First-principles data

Ti3VSe8 in #164 by r²SCAN+rVV10 → mean atomic volume 22 Å3/atom
γ-silicon nitride, ε_[110] = -1.6%, uniaxial by GGA-PBEsol → mean atomic volume 8 Å3/atom; vs measured: unstrained Si3N4 (P63/m): volume 10.39 Å³/atom (150 K, diffraction)
Cd3Hg2ZnTe6 in #156 by Stillinger-Weber (force field) → mean atomic volume 33 Å3/atom
Cu2HPS4 in #1 by SevenNet-0 (machine-learned potential) → mean atomic volume 17 Å3/atom
SrPd2Si2 in P4/nmm by HSEsol → mean atomic volume 18 Å3/atom
GeSi2C2Sn in I-4m2 by GGA-PBEsol → mean atomic volume 15 Å3/atom
CdS (cadmium sulphide) in #186, initially P63mc by GGA-PBEsol → mean atomic volume 25 Å3/atom; vs measured: CdS (F-43m): volume 24.81 Å³/atom (diffraction)
Nb2VNi in Ama2 by PET-MAD-S 1.6 (machine-learned potential) → mean atomic volume 15 Å3/atom
La2CoNiCu2Si4 in #99 by rMS-RPBEl → mean atomic volume 16 Å3/atom
Si2H2Cl4 in #14, ε_[001] = +0.5%, uniaxial by r²SCAN+rVV10 → mean atomic volume 23 Å3/atom
KLaTi2O6 in Amm2 by SCAN → mean atomic volume 12 Å3/atom
RbLiCrO4 in #173 by HSE → mean atomic volume 17 Å3/atom; vs measured: volume 16.92 Å³/atom (diffraction)
Sn7Si2C3 in #156 by r²SCAN → mean atomic volume 22 Å3/atom
CaPdGa in P21/c, +3% biaxial strain in the (100) plane by r²SCAN → mean atomic volume 21 Å3/atom
In2Al5As4Sb3 in #160, ε_[0001] = +1.5%, uniaxial by SOGGA → mean atomic volume 27 Å3/atom
InAl3N3P in #8 by GGA-PBEsol → mean atomic volume 15 Å3/atom